{"compound": "Ge3Si", "space_group": "P-6m2", "method": "GGA-PBEsol", "shear modulus (VRH average) [GPa]": 49.48, "Young's modulus E in the Hill approximation [GPa]": 121.9, "elastic stiffness constant C11 [GPa]": 146.3, "elastic stiffness constant C12 [GPa]": 48.18, "elastic stiffness constant C13 [GPa]": 31.18, "elastic stiffness constant C33 [GPa]": 167.8}
{"compound": "AuScTe2", "space_group": "P-3m1", "method": "r²SCAN", "ρ [g cm⁻³]": 7.942, "average distance from each atom to its closest neighbor [Å]": 2.961, "a-axis length [Å]": 4.248, "cell parameter along the c axis [Å]": 6.651, "average Sc-site bond length (6 nearest neighbors) [Å]": 2.959}
{"compound": "WN (tungsten mononitride)", "space_group": "P6_3/mmc, hexagonal", "system": "-1.5% biaxial strain in the (0001) plane", "method": "PET-OMat-S (machine-learned potential)", "strain-induced change in total energy [meV atom⁻¹]": 11.51, "average in-plane normal stress (+ tensile, − compressive) [GPa]": -12.18}
{"compound": "Cd5ZnP2BiAs", "space_group": "Amm2", "system": "+3% biaxial strain in the (001) plane", "method": "PBE+D4", "computed energy gap [eV]": 0.00}
{"compound": "SiGa", "space_group": "I-4m2, tetragonal", "method": "LDA+SOC", "near-Fermi-level density of states (DOS, window half-width ≈ 0.2 eV) [states/eV per atom]": 0.407, "average band velocity magnitude at EF [10⁵ m/s]": 11.91}
{"compound": "rhombohedral caesium germanium bromide", "space_group": "R3m, rhombohedral", "method": "r²SCAN", "computed direct gap Eg,dir [eV]": 1.490}
{"compound": "rutile germanium oxide", "space_group": "P4_2/mnm, tetragonal", "system": "started as rutile", "method": "GGA-PBEsol", "cell volume per atom [A^3/atom]": 9.4, "measured": "volume 9.22 Å³/atom (diffraction)"}
{"compound": "tetragonal PbTiO3", "space_group": "P4mm", "method": "r²SCAN", "remark": "doubtful: it includes the strain energy of another functional's geometry", "E_form [eV atom⁻¹]": -2.60, "measured": "formation enthalpy -1198.7 kJ/mol (macedonite, 298.15 K)"}